{"formula": "tetragonal Mg1 O3 Ti1", "sg": "P4mm", "xc": "GW (G₀W₀@PBE)", "calculated smallest direct gap [eV]": 5.083, "experiment": "Mg1 O3 Ti1 (R-3): band gap = 3.7 eV (298 K)"}
{"formula": "orthorhombic Cd1 Ge1 Mn1 O4", "sg": "Imma", "xc": "PBEsol", "calculated smallest direct gap [eV]": 0.278}
{"formula": "hexagonal Cs2 S1", "sg": "P6_3/mmc", "xc": "PBE", "calculated smallest direct gap [eV]": 2.179}
{"formula": "cubic Cu2 S1", "sg": "Pn-3m", "case": "(001) biaxial strain, ε = +3%", "xc": "r2SCAN", "calculated smallest direct gap [eV]": 1.235, "experiment": "Cu2 S1 (monoclinic low chalcocite, P21/c): smallest direct gap = 1.47 eV (nanostructure, film, UV-visible reflectance)"}